Calculated properties

compound	symmetry	system	method	computed bandgap energy [eV]	experimental value
Ni1 Pd1 Te4	P2/m	-	r2SCAN+D3(BJ)	0.00	-
Ag1 Ga2 Mo1	P4/mmm	-	SCAN	0.00	-
In2Ga2As3Sb	P3m1	at 1 GPa	GAM	0.00	-
As1 Bi1 Sb2 Y4	Cmmm	biaxially strained by -1.2% in the (001) plane	hybrid DFT (HSE06)	0.00	-
I2 O2 Pb2 Sr1	C2/m	-	CAM-B3LYP	6.02	-
La2Mn2O3Se2	I4/mmm	-	hybrid DFT (HSE06)	2.56	optical gap = 1.56 eV (single crystal, dark exciton)
HfTe2 (hafnium ditelluride)	P6_3mc	+2% equibiaxial strain in (0001), other strain components zero	MS0	0.00	-
C4 Mo1 Nb2 V1	R3m	-	hybrid DFT (HSE06)	0.00	-